Y5Ru2 (C2/c): theory against experiment

Formation energy. Calculations give -0.323 eV/atom with DFT (r2SCAN), -0.33 eV/atom with PET-OMat-S (machine-learned potential), -0.326 eV/atom with DFT (PBE), -0.304 eV/atom with DFT (PBEsol) and -0.303 eV/atom with r2SCAN+rVV10. Experiment gives -191 kJ/mol, or -0.283 eV per atom (formation enthalpy, give or take 0.032, by direct-synthesis calorimetry).